First-principles data

| formula | space group | case | measured | theory | remark | result |
|---|---|---|---|---|---|---|
| Hf2VC3 | I4/mmm | - | - | DFT-PBE | - | density of states within about 0.2 eV of the Fermi energy 0.371 states/eV per atom |
| HfMoSi | Pnma, #62 | [100], [010] shear strain component = +3.38% | - | DFT (r2SCAN) | - | calculated energy gap 0.00 eV |
| LaPdInO₄ | I4mm, #107 | at 4 GPa | - | DFT-PBE | - | calculated energy gap 0.00 eV |
| TiGe | P4/nmm | - | - | DFT-PBE | doubtful: it includes the strain energy of another functional's geometry | E_f -0.41 eV/atom |
| H₄NF | P6₃mc, #186 | - | a = 4.44 Å (hP4), density = 1.009 g/cm³ (solid, 298 K) | DFT-PBE | - | unit-cell parameter a 4.445 Å; c-axis length 7.214 Å; D_calc 0.997 g cm⁻³; mean NN distance 1.153 Å; min. F–1NN distance 1.665 Å; distance from fluorine to the furthest atom in its first coordination sphere 1.665 Å |
| Sn₂CdHgTe₄ | Cm, #8 | - | - | PET-OMat-S (machine-learned potential) | - | arithmetic mean of the Voigt and Reuss shear moduli 8.16 GPa; VRH Young's modulus 20.91 GPa; Poisson's ratio (Voigt–Reuss–Hill average) 0.282; longitudinal wave speed cL in a polycrystal 2.046 km/s; transverse wave speed cT in a polycrystalline solid 1.128 km/s; Debye temperature from elastic constants 115.1 K |
| Sc2PN | P4/mmm | - | - | DFT-PBE | - | E_f -1.32 eV/atom |
| CrMoN₂ | Pmm2, #25 | (001) in-plane biaxial strain of -1.5% | - | DFT-PBEsol | - | density of states within about 0.2 eV of the Fermi energy 0.587 states/eV per atom; average electron speed at the Fermi level 3.680 10⁵ m/s; E_strained − E_unstrained 11.25 meV/atom; mean in-plane normal stress in the tension-positive convention -13.37 GPa |
| TaNb₃Bi₄ | Pmm2, #25 | +2% uniaxial deformation along [001], cell otherwise fixed | - | DFT-PBE | - | calculated energy gap 0.00 eV |
| Co2PtNiSi4 | Pm | +1.2% uniaxial strain along [010] | - | DFT (r2SCAN) | - | volume per atom 12.6 A^3/atom |
| ZrPtCo5Ge6 | Cmm2 | - | - | DFT-PBE | - | volume per atom 14.1 A^3/atom |
| NbSi2 | P6/mmm | - | NbSi2 (P6222): formation enthalpy = -138 kJ/mol (298 K) | PBE+rVV10L | - | E_f -0.10 eV/atom |
| B2 TiCo | Pm-3m | - | - | DFT-PBE | - | volume per atom 13.2 A^3/atom |
| LiGaSe2 | R3m | - | LiGaSe2 (Pna21): volume = 22.98 Å³/atom (diffraction) | SevenNet-l3i5 (machine-learned potential) | - | volume per atom 24.3 A^3/atom |
| Na2TiO3 | C2/c | +1% uniaxial strain along [001], other dimensions held | - | DFT-PBEsol | - | conduction-band effective mass 2.67 mₑ |
| YAl₃O₆ | R-3, #148 | - | - | DFT-PBEsol | - | E_f -3.25 eV/atom |